DFT results

At the PBE+U level, Ba3ZnV2O9 (space group P-3m1) shows a unit cell dimension a of 5.683 Å and a c-axis lattice parameter of 6.981 Å.
At the DFT (PBE) level, C6 Ho1 Mn12 (space group R-3m) shows a unit cell dimension a of 9.262 Å and a c-axis lattice parameter of 7.525 Å.
At the r2SCAN meta-GGA level, Ru5Ir (space group R32) shows a unit cell dimension a of 4.701 Å, a c-axis lattice parameter of 12.85 Å, a ρ_calc of 14.13 g/cm3, an average nearest-neighbor distance of 2.651 Å, a minimum first-shell distance around Ru of 2.650 Å and a longest Ru–X distance (X = first-shell neighbor) of 2.716 Å.
According to DFT (PBEsol), Zn5Ga (space group P-6m2) has a unit cell dimension a of 2.679 Å, a c-axis lattice parameter of 14.20 Å, a ρ_calc of 7.460 g/cm3, an average nearest-neighbor distance of 2.679 Å, a minimum first-shell distance around Zn of 2.679 Å and a longest Zn–X distance (X = first-shell neighbor) of 3.013 Å.
According to DFT (PBEsol), Cd3 Mg1 Te6 Zn2 (space group P3m1) has a unit cell dimension a of 4.469 Å, a c-axis lattice parameter of 22.17 Å, a ρ_calc of 5.445 g/cm3 and an average nearest-neighbor distance of 2.725 Å.
According to r2SCAN meta-GGA, BaAlSi (space group P-6m2) (-1.5% biaxial strain in the (0001) plane) has a unit cell dimension a of 4.237 Å, a c-axis lattice parameter of 5.251 Å, a ρ_calc of 3.913 g/cm3, an average nearest-neighbor distance of 2.827 Å, a minimum first-shell distance around Al of 2.446 Å and a longest Al–X distance (X = first-shell neighbor) of 2.446 Å.
At the r2SCAN meta-GGA level, ordered Hf0.75Ti0.25O2 (space group P2/m) shows a unit cell dimension a of 4.756 Å, a b-axis length of 3.157 Å, a c-axis lattice parameter of 9.517 Å, a ρ_calc of 8.267 g/cm3, an average nearest-neighbor distance of 2.029 Å and a β (conventional cell) of 90.33 deg.
At the DFT (PBEsol) level, L12 LaPd3 shows a unit cell dimension a of 4.150 Å, a ρ_calc of 10.64 g/cm3, an average nearest-neighbor distance of 2.935 Å, a minimum first-shell distance around La of 2.935 Å and a longest La–X distance (X = first-shell neighbor) of 2.935 Å. Measurements on it find a = 4.228 Å (diffraction).